{"formula": "hexagonal Al3As2Sb", "sg": "P6_3mc", "case": "(10-10) face, 7.1 Å film", "xc": "HSE", "ionization potential (IP) [eV]": 5.2}
{"formula": "tetragonal ordered In0.8Al0.2As", "sg": "I-4", "case": "(100) face, 14.2 Å film", "xc": "r²SCAN", "ionization potential (IP) [eV]": 4.8}
{"formula": "orthorhombic SrZnOTe", "sg": "Cmc2_1", "case": "(100) face, 10.6 Å film", "xc": "r²SCAN+rVV10", "ionization potential (IP) [eV]": 5.0}
{"formula": "trigonal Ga2BP3", "sg": "P3m1", "case": "(11-20) face, 3.6 Å film", "xc": "r²SCAN", "ionization potential (IP) [eV]": 5.9}
{"formula": "ZrS2", "case": "Se_S in a sheet, 3.12% Se", "xc": "optB86b-vdW", "ionization potential (IP) [eV]": 6.5}
{"formula": "orthorhombic ordered CdS0.5Te0.5", "sg": "Pmn2_1", "case": "(100) face, 13.1 Å film", "xc": "r²SCAN+D3(BJ)", "ionization potential (IP) [eV]": 5.8}
{"formula": "tetragonal AlSb", "sg": "P4_2/mnm", "case": "(110) face, 13.3 Å film", "xc": "r²SCAN+D3(BJ)", "ionization potential (IP) [eV]": 5.2, "measured": "AlSb (F-43m): ionisation energy = 5.22 eV ((110) face)"}
{"formula": "monoclinic ordered Mg0.25Zn0.75S", "sg": "Cm", "case": "(010) face, 3.8 Å film", "xc": "HISS", "ionization potential (IP) [eV]": 7.5}
{"formula": "orthorhombic ordered Cd0.6Hg0.4S", "sg": "Imm2", "case": "(100) face, 8.3 Å film", "xc": "HLE17", "ionization potential (IP) [eV]": 7.4}
{"formula": "monoclinic InGaAlP3", "sg": "Cc", "case": "(010) face, 5.9 Å film", "xc": "r²SCAN+D3(BJ)", "ionization potential (IP) [eV]": 5.5}
{"formula": "monoclinic In2Ga2N3As", "sg": "Cm", "case": "(010) face, 8.5 Å film", "xc": "r²SCAN", "ionization potential (IP) [eV]": 4.9}
{"formula": "inverse trirutile Cr2WO6", "sg": "P4_2/mnm", "case": "(100) face, 9.1 Å film", "xc": "r²SCAN", "remark": "not the ground state", "ionization potential (IP) [eV]": 6.0}
{"formula": "rhombohedral TiSnPtS6", "sg": "R3", "case": "atomically thin sheet, 1 layer", "xc": "r²SCAN+rVV10", "remark": "doubtful", "ionization potential (IP) [eV]": 6.8}
{"formula": "monoclinic TiBr2", "sg": "C2/m", "case": "atomically thin sheet, 1 layer", "xc": "rev-vdW-DF2", "ionization potential (IP) [eV]": 4.6}
{"formula": "monoclinic Ca2ScBiO6", "sg": "P2_1/c", "case": "(010) face, 8.6 Å film", "xc": "MS1", "ionization potential (IP) [eV]": 6.1}
{"formula": "trigonal ordered Ga0.5Al0.5Se0.5S0.5", "sg": "P-3m1", "case": "atomically thin sheet, 1 layer", "xc": "HSE06+D3", "remark": "doubtful", "ionization potential (IP) [eV]": 6.2}